DFT results

HSE gives Pd2KO3 (R-3m) a theoretical band gap of 1.96 eV.
HSE gives Cr2MgSe4 (C2/m) a theoretical band gap of 1.06 eV.
HSE predicts that ordered Mg0.8Zn0.2O (C2/m) has a theoretical band gap of 5.28 eV.
r2SCANh predicts that ilmenite-type MgGeO3 (R-3) has a theoretical band gap of 5.92 eV. When MgGeO3 (Pbca) is measured, the optical gap is 5.68 eV (polycrystal, 295 K, diffuse reflectance).
r2SCANh gives CsSrSiO3(OH) (P21) a theoretical band gap of 4.84 eV.
r2SCAN+rVV10 gives GdTlK2I6 (C2) a theoretical band gap of 2.53 eV.
HSE predicts that Ti2PbO5 (Pmmn) has a theoretical band gap of 3.76 eV.
HSE gives zircon-type YAsO4 a theoretical band gap of 6.15 eV.
r2SCAN+rVV10 predicts that CrPSe3 (C2/m) has a theoretical band gap of 0.18 eV.
HSE gives Ti5BaO11 (P21/c) a theoretical band gap of 4.29 eV.
r²SCAN gives CuSbTe (Pmn21) a theoretical band gap of 0.00 eV.
r2SCAN+rVV10 gives Ag2Se (Pnma) a theoretical band gap of 0.00 eV. In the lab, Ag2Se (P212121) shows a band gap of 0.15 eV.
DD-RSH-CAM with spin-orbit coupling gives orthorhombic YLaO3 a theoretical band gap of 7.60 eV.
DD-r2SCANH with spin-orbit coupling gives LaVO4 (P21/c) a theoretical band gap of 6.10 eV. Measurements on it find a band gap of 3.4 eV (monoclinic monazite, powder, 300 K, diffuse reflectance).
HSE predicts that NdP3O9 (C2221) (remark: 4f levels left out) has a theoretical band gap of 7.50 eV.
HSE gives BaAlBO3F2 (P-62c) a theoretical band gap of 8.30 eV. As measured, BaAlBO3F2 (P-62c) has an optical gap of 7.52 eV (UV absorption edge).
an optimally tuned hybrid with spin-orbit coupling predicts that ordered Ba2GeTe2.5Se1.5 (P1) has a theoretical band gap of 1.72 eV.
optB86b-vdW gives Pb3As2 (R-3m) a theoretical band gap of 0.00 eV.
r2SCAN+rVV10 predicts that BiAuBa2 (Fm-3m) has a theoretical band gap of 0.69 eV.
r2SCANh gives SrBi2Ta2O9 (I4/mmm) a theoretical band gap of 3.47 eV. When SrBi2Ta2O9 (Cmc21) is measured, the band gap is 3.94 eV (photoconductivity).
HSE06+D3 gives Sb2Se3 (Pnma) a theoretical band gap of 1.35 eV. Experiment gives Sb2Se3 (Pnma) a band gap of 1.2 eV (orthorhombic).
an optimally tuned hybrid with spin-orbit coupling predicts that BeCdSe2 (I-42d) has a theoretical band gap of 3.23 eV.
HSE predicts that ordered Mg0.5Hg0.25Cd0.25Se (I-4) has a theoretical band gap of 2.09 eV.
r2SCANh gives defect chalcopyrite Al2ZnTe4 a theoretical band gap of 2.67 eV.
HSE predicts that RuAs4 (C2/m) has a theoretical band gap of 0.35 eV.
HSE gives Na6ZnO4 (P63mc) a theoretical band gap of 3.15 eV.
r²SCAN gives GaNaH4 (Cmcm) a theoretical band gap of 5.33 eV.
HSE predicts that Sc2PbTe4 (I41/amd) has a theoretical band gap of 1.14 eV.
DD-RSH-CAM with spin-orbit coupling gives ordered Mg0.4Zn0.6Se0.2S0.8 (I-4m2) a theoretical band gap of 4.24 eV.
DD-RSH-CAM predicts that Al10MgO16 (Cm) has a theoretical band gap of 7.31 eV.
HSE gives NaCu3O2 (Ibam) a theoretical band gap of 2.28 eV.
HSE gives CdMg2Te3 (Cmc21) a theoretical band gap of 2.71 eV.